{"compound": "SrPb4Se4S", "space_group": "Immm, #71", "system": "-3% isotropic strain within the (100) plane", "method": "r2SCAN", "hole conductivity effective mass (directional harmonic mean) [mₑ]": 0.209, "strain energy per atom [meV per atom]": 17.40, "average in-plane stress (σ_xx + σ_yy)/2 (tensile > 0) [GPa]": -3.278}
{"compound": "La2Zr2O7", "space_group": "Fd-3m", "system": "-2% biaxial strain in the (001) plane", "method": "HISS", "remark": "doubtful", "hole conductivity effective mass (directional harmonic mean) [mₑ]": 0.816}
{"compound": "Ag3TlZrS4", "space_group": "P-43m, #215", "system": "-0.5% isotropic strain within the (001) plane", "method": "LAK", "hole conductivity effective mass (directional harmonic mean) [mₑ]": 0.855}
{"compound": "Ba2NiPtO6", "space_group": "P3m1, #156", "method": "PBEsol", "remark": "doubtful", "hole conductivity effective mass (directional harmonic mean) [mₑ]": 2.477}
{"compound": "Sr4Zr3HfO12", "space_group": "P4/mmm, #123", "system": "2 GPa", "method": "r2SCAN", "remark": "doubtful", "hole conductivity effective mass (directional harmonic mean) [mₑ]": 1.257}
{"compound": "K2HgSnS4", "space_group": "C2, #5", "method": "r2SCAN", "hole conductivity effective mass (directional harmonic mean) [mₑ]": 2.004}
{"compound": "BaLaFeSnO6", "space_group": "Pc, #7", "method": "r2SCAN", "remark": "not the ground state; doubtful", "hole conductivity effective mass (directional harmonic mean) [mₑ]": 1.445}
{"compound": "In6WO12", "space_group": "R-3", "system": "+1.6% biaxial strain in the (10-10) plane", "method": "PBEsol", "remark": "doubtful", "hole conductivity effective mass (directional harmonic mean) [mₑ]": 6.151}
{"compound": "K2TaNbO6", "space_group": "R3m, #160", "method": "HSE06", "remark": "doubtful", "hole conductivity effective mass (directional harmonic mean) [mₑ]": 1.345}
{"compound": "BeK2SiTeSe3", "space_group": "P1, #1", "method": "BEEF-vdW", "hole conductivity effective mass (directional harmonic mean) [mₑ]": 0.642}
{"compound": "ordered Hg0.2Zn0.8Te", "space_group": "R3m, #160", "method": "LDA", "hole conductivity effective mass (directional harmonic mean) [mₑ]": 0.177}
{"compound": "β-iron disilicide", "system": "-3% isotropic strain within the (010) plane", "method": "r2SCAN", "hole conductivity effective mass (directional harmonic mean) [mₑ]": 0.284, "strain energy per atom [meV per atom]": 30.91, "average in-plane stress (σ_xx + σ_yy)/2 (tensile > 0) [GPa]": -14.34, "expt.": "unstrained FeSi2 (Cmce): hole mass = 0.9 m_e (multi-band fit to Udono's measured conductivity)"}
{"compound": "CdPb4S4Se", "space_group": "R3m, #160", "system": "+2.25% strain applied along the [11-20] axis", "method": "PBEsol", "hole conductivity effective mass (directional harmonic mean) [mₑ]": 0.192, "strain energy per atom [meV per atom]": 2.198, "longitudinal stress in uniaxial tension (+) or compression (−) [GPa]": 1.286}
{"compound": "CH3SnNO", "space_group": "Pnma, #62", "method": "r2SCAN+rVV10", "hole conductivity effective mass (directional harmonic mean) [mₑ]": 4.140}
{"compound": "Ag2ZnSiO4", "space_group": "Pc, #7", "system": "(001) plane strained biaxially by +1.6%, remaining dimensions unchanged", "method": "PBEsol", "remark": "doubtful", "hole conductivity effective mass (directional harmonic mean) [mₑ]": 3.374}
{"compound": "O3-sodium cobalt oxide", "space_group": "R-3m, #166", "system": "-1% strain applied along the [1-100] axis", "method": "GLLB-SC", "remark": "doubtful", "hole conductivity effective mass (directional harmonic mean) [mₑ]": 3.681}
{"compound": "C14H12O8S4", "space_group": "P-1, #2", "system": "+0.5% strain applied along the [001] axis", "method": "r2SCAN+D3(BJ)", "hole conductivity effective mass (directional harmonic mean) [mₑ]": 2.200}
{"compound": "BaPtO3 (barium platinate)", "space_group": "P63/mmc, #194", "system": "same cell size and shape as BaNiO3", "method": "r2SCAN", "remark": "doubtful", "hole conductivity effective mass (directional harmonic mean) [mₑ]": 0.732}
{"compound": "CdZrSi2O7", "space_group": "C2", "system": "-1.5% uniaxial strain along [100]", "method": "BEEF-vdW", "hole conductivity effective mass (directional harmonic mean) [mₑ]": 2.401}
{"compound": "C2N2S2Se", "space_group": "Pnma, #62", "method": "r2SCAN+D3(BJ)", "hole conductivity effective mass (directional harmonic mean) [mₑ]": 2.268}
{"compound": "GaAl4P2As3", "space_group": "I-4m2, #119", "method": "PBEsol+D3(BJ)", "hole conductivity effective mass (directional harmonic mean) [mₑ]": 0.250}
{"compound": "monoclinic tungstia", "space_group": "P21/c, #14", "system": "+1.5% shear, axes [010] and [001]", "method": "r2SCAN", "hole conductivity effective mass (directional harmonic mean) [mₑ]": 2.021, "strain energy per atom [meV per atom]": 2.529}
{"compound": "wolframite nickel tungsten oxide", "system": "8 GPa", "method": "r2SCAN", "hole conductivity effective mass (directional harmonic mean) [mₑ]": 1.595, "largest single-site spin moment (m_max) [Bohr magnetons]": 1.642, "expt.": "NiWO4 (P2/c): ordered moment = 2.25 μB (for Ni, by neutron diffraction, on a single crystal)"}
{"compound": "C8H18N2Te4", "space_group": "C2/m, #12", "method": "rVV10", "hole conductivity effective mass (directional harmonic mean) [mₑ]": 1.152}